Calculated properties

HSE06 hybrid DFT run on Ag2SnSe3, (010) film, roughly 13 Å in thickness, corresponding to a {110} face of the cubic parent (remark: doubtful) finished: calculated band gap = 0.33 eV
PBEsol+D3 run on Sr2AsI(11-20) (R-3m), 9.1 Å slab finished: calculated band gap = 1.32 eV
HISS run on HfSnPtSe6 (R3), sheet, 3 layers finished: calculated band gap = 1.80 eV
HSEsol run on AgHgSI(010) (P212121), 3.8 Å slab finished: calculated band gap = 3.11 eV
HSE06 hybrid DFT run on Sc4Pd5Ag (P4/mmm) finished: calculated band gap = 0.00 eV
MS-PBEl run on Zr4InC2S (P-6m2) finished: calculated band gap = 0.00 eV
r2SCAN meta-GGA run on Mn3CoIr2Si6 (C2/m) finished: calculated band gap = 0.00 eV
r²SCAN+SOC run on Ir3Ga2Al(101) (P4/mmm), 8.6 Å slab finished: calculated band gap = 0.00 eV
HISS run on BaPdIn(001) (C2/m), 5.7 Å slab finished: calculated band gap = 0.00 eV
vdW-DF2 run on TiVCrMn(110) (P4mm), 10.2 Å slab finished: calculated band gap = 0.00 eV
TM run on La3PtTe2(100) (I4/mmm), 8.9 Å slab finished: calculated band gap = 0.00 eV
HISS run on BaCaPb(101) (P4/nmm), 4.4 Å slab finished: calculated band gap = 0.44 eV
HSE06 hybrid DFT run on La3Au3As2PH3 (R3) finished: calculated band gap = 0.72 eV
HSE06 hybrid DFT run on WAlO4(010) (Cmmm), 6.6 Å slab finished: calculated band gap = 0.00 eV
DFT (PBEsol) run on LaHf2Ir2(100) (I4/mmm), 6.7 Å slab finished: calculated band gap = 0.00 eV
optB88-vdW run on CaYPt2(110) (Amm2), 10.0 Å slab finished: calculated band gap = 0.00 eV
HSE06@PBE run on monoclinic ZrO2(001), 10.4 Å slab finished: calculated band gap = 5.45 eV; vs experimental value: bulk ZrO2 (P21/c): band gap = 5.5 eV
HSE06 hybrid DFT run on MnFe4 (R-3m) finished: calculated band gap = 0.00 eV
vdW-DF3-opt2 run on V3Ru3Ga2(11-20) (R3m), 10.5 Å slab finished: calculated band gap = 0.00 eV
HISS run on Rh4Co(110) (I4/m), 8.3 Å slab finished: calculated band gap = 0.00 eV
HSE06 hybrid DFT run on Ag5BiTe6(010) (C2/m), 12.4 Å slab finished: calculated band gap = 0.00 eV
DFT (PBEsol) run on Ta2InSe2S2 (Imm2), (100) surface, 6.8 Å film finished: calculated band gap = 0.00 eV
HSE06 hybrid DFT run on FeCu4S4 (I-42m) finished: calculated band gap = 0.00 eV
HSE06 hybrid DFT run on Pb4SnSSe4(100) (I4/m), 9.5 Å slab finished: calculated band gap = 1.38 eV